Compound, Symmetry, Method, Remark, Result, expt.
Gd3Y5O12, P1, r²SCAN, the magnetic order is undecided, largest atomic moment 6.85 μB; magnetisation 0.27 T; lead of parallel spins over the best other order -2 meV per magnetic atom, -
Cu6PbO8, Fm-3m, r²SCAN+U, -, largest atomic moment 0.62 μB; magnetisation 0.00 T; lead of parallel spins over the best other order -52 meV per magnetic atom, -
Mn3Ti, Fm-3m, r²SCAN, -, largest atomic moment 3.73 μB; magnetisation 0.18 T; size of the spin polarisation at Fermi level 13 %, -
VTa2O6, Pbcn, r²SCAN+U, -, largest atomic moment 2.18 μB; magnetisation 0.00 T; lead of parallel spins over the best other order -41 meV per magnetic atom, -
cuspidine-type Ga2Gd4O9, -, r²SCAN, the magnetic order is undecided, largest atomic moment 6.86 μB; magnetisation 0.00 T; lead of parallel spins over the best other order -3 meV per magnetic atom, -
CoCsO2, Cmcm, r²SCAN+U, -, largest atomic moment 1.72 μB; magnetisation 0.00 T; lead of parallel spins over the best other order -64.3 meV per magnetic atom, "CoCsO2 (Cmce): ordered moment 2.628 μB (for Co, 300 K, neutron powder diffraction)"
η-Fe6W6C, -, r²SCAN, -, largest atomic moment 2.59 μB; magnetisation 0.98 T; size of the spin polarisation at Fermi level 17 %; lead of parallel spins over the best other order 104 meV per magnetic atom, -
Ti2O3, Immm, r²SCAN, -, largest atomic moment 0.33 μB; magnetisation 0.00 T; size of the spin polarisation at Fermi level 0.00 %, -